Formula & Space group & System & Functional & Remark & Result & measured \\
\hline
Hf4TiN5 & I4/mmm & +1% biaxial strain parallel to (001) & r2SCAN & - & DOS within ~0.2 eV of EF 0.348 states/eV per atom; strain energy per atom 4.247 meV atom⁻¹; ⟨σ∥⟩ (tension positive) 6.120 GPa & - \\
TiZrN2 & P-6m2 & +3% biaxial strain in the (10-10) plane, other dimensions held & PBE & - & DOS within ~0.2 eV of EF 0.337 states/eV per atom; Fermi-surface average of vF 4.621 10⁵ m/s; strain energy per atom 36.04 meV atom⁻¹; ⟨σ∥⟩ (tension positive) 16.05 GPa & - \\
NbMoN2 & P-3m1 & ε_biax = +2% in the (0001) plane, all other strains zero & r2SCAN & - & DOS within ~0.2 eV of EF 0.415 states/eV per atom; Fermi-surface average of vF 5.680 10⁵ m/s; strain energy per atom 18.59 meV atom⁻¹; ⟨σ∥⟩ (tension positive) 13.92 GPa & - \\
NbWSi & P-62m & - & WC & doubtful & DOS within ~0.2 eV of EF 0.365 states/eV per atom & - \\
L12 FePd3 & Pm-3m & - & PBE & - & DOS within ~0.2 eV of EF 0.826 states/eV per atom; Fermi-surface average of vF 3.094 10⁵ m/s; DOS spin polarization near EF -46.81 %; largest atomic spin magnetic moment 3.380 μB & ordered moment = 2.73 μB (ordered AuCu3 type, for Fe) \\
Ba2PbSnO6 & P4/mmm & +0.5% uniaxial strain along [110] & PBEsol & doubtful: the average over energy may be far from the value at the Fermi level itself, and can even change the other way & DOS within ~0.2 eV of EF 0.217 states/eV per atom & - \\
VN (vanadium nitride) & Fm-3m & - & PBEsol & - & DOS within ~0.2 eV of EF 0.795 states/eV per atom; Fermi-surface average of vF 4.557 10⁵ m/s & - \\
HfNiGe2Si2 & F222 & - & RPBE & - & DOS within ~0.2 eV of EF 0.568 states/eV per atom & - \\
ZnAl2S4 (zinc thioaluminate) & - & nanosheet & PBE+D3(BJ) & - & DOS within ~0.2 eV of EF 0.175 states/eV per atom & - \\
Ru3Cu4Al3 & Pm & at 2.5 GPa & r2SCAN & - & DOS within ~0.2 eV of EF 0.496 states/eV per atom & - \\
TiCrN2 & P3m1 & +1.5% uniaxial strain along [0001] & vdW-DF-cx & - & DOS within ~0.2 eV of EF 0.663 states/eV per atom; Fermi-surface average of vF 3.331 10⁵ m/s; DOS spin polarization near EF -17.47 %; largest atomic spin magnetic moment 2.077 μB & - \\
Nb4W3Mo & Pm & -4.5% biaxial strain parallel to (001) & r2SCAN & - & DOS within ~0.2 eV of EF 0.548 states/eV per atom; strain energy per atom 66.23 meV atom⁻¹; ⟨σ∥⟩ (tension positive) -15.60 GPa & - \\
Ru2IrCuAl2 & P4/mmm & - & r2SCAN & - & DOS within ~0.2 eV of EF 0.951 states/eV per atom & - \\
ReW2S3Se3 & - & nanosheet & r2SCAN & - & DOS within ~0.2 eV of EF 0.712 states/eV per atom & - \\
rock-salt YSe & Fm-3m & -1.2% biaxial strain in the (001) plane & LDA & - & DOS within ~0.2 eV of EF 0.460 states/eV per atom; Fermi-surface average of vF 8.877 10⁵ m/s; strain energy per atom 5.450 meV atom⁻¹; ⟨σ∥⟩ (tension positive) -3.300 GPa & - \\
MoAl2 & Cmmm & - & r2SCAN & - & DOS within ~0.2 eV of EF 0.675 states/eV per atom & - \\
RuBi2 & Pnnm & - & rev-vdW-DF2 & - & DOS within ~0.2 eV of EF 0.293 states/eV per atom; G_Hill 53.79 GPa; Young's modulus (Voigt–Reuss–Hill average) 134.7 GPa; νH 0.252; aggregate compressional wave velocity VP 3.776 km/s; transverse elastic wave velocity in the polycrystal 2.174 km/s & - \\
GaAlAs2 & P-3m1 & - & r2SCAN+D3(BJ) & - & DOS within ~0.2 eV of EF 0.321 states/eV per atom; Fermi-surface average of vF 6.963 10⁵ m/s & - \\
Pt2Ga3 & P-3m1 & lattice fixed to that of Pt2Al3 & PW91 & - & DOS within ~0.2 eV of EF 0.222 states/eV per atom & - \\
Cs2LiInI6 & P4/mmm & - & PBEsol & doubtful & DOS within ~0.2 eV of EF 0.150 states/eV per atom & - \\
RhNiAl2 & P4/mmm & under an applied pressure of 3 GPa & PBE & - & DOS within ~0.2 eV of EF 0.427 states/eV per atom; Fermi-surface average of vF 4.717 10⁵ m/s & - \\
Li3Cr2Zn3 & P4mm & +1% biaxial strain parallel to (001) & PBE & - & DOS within ~0.2 eV of EF 0.503 states/eV per atom; DOS spin polarization near EF -13.04 %; largest atomic spin magnetic moment 3.673 μB; strain energy per atom 0.318 meV atom⁻¹; ⟨σ∥⟩ (tension positive) 0.331 GPa & - \\
ZrTaSi2 & P21/m & - & r2SCAN & - & DOS within ~0.2 eV of EF 0.425 states/eV per atom & - \\
NiPS4 & - & nanosheet & r2SCAN+rVV10 & - & DOS within ~0.2 eV of EF 0.541 states/eV per atom & - \\
PtPd3CuAl3 & P4mm & -2.4% biaxial strain parallel to (100) & r2SCAN & - & DOS within ~0.2 eV of EF 0.345 states/eV per atom; ⟨σ∥⟩ (tension positive) -0.833 GPa & - \\
LiCd2 & P6/mmm & on the lattice of LiAg2 & PBEsol & - & DOS within ~0.2 eV of EF 0.230 states/eV per atom; Fermi-surface average of vF 11.41 10⁵ m/s & - \\
Au3Se2 & P-421m & - & r2SCAN+rVV10 & - & DOS within ~0.2 eV of EF 0.707 states/eV per atom & - \\
Rh3Pb2Te2 & R-3m & - & PBE & - & DOS within ~0.2 eV of EF 0.484 states/eV per atom & - \\
BaMn2As2 (barium manganese arsenide) & I4/mmm & - & LDA & - & DOS within ~0.2 eV of EF 0.442 states/eV per atom; largest atomic spin magnetic moment 2.846 μB & ordered moment = 3.88 μB (tetragonal ThCr2Si2-type, for Mn, 10 K, neutron powder diffraction) \\
C3Si5 & Cmm2 & - & r2SCAN & - & DOS within ~0.2 eV of EF 0.333 states/eV per atom & - \\
TiWO5 & Amm2 & -1.2% biaxial strain parallel to (001) & r2SCAN & doubtful & DOS within ~0.2 eV of EF 0.056 states/eV per atom & - \\
VMnAl2B2 & Amm2 & +1% biaxial strain parallel to (001) & PBEsol & - & DOS within ~0.2 eV of EF 0.423 states/eV per atom; DOS spin polarization near EF 27.24 %; largest atomic spin magnetic moment 0.930 μB; strain energy per atom 2.100 meV atom⁻¹; ⟨σ∥⟩ (tension positive) 3.032 GPa & - \\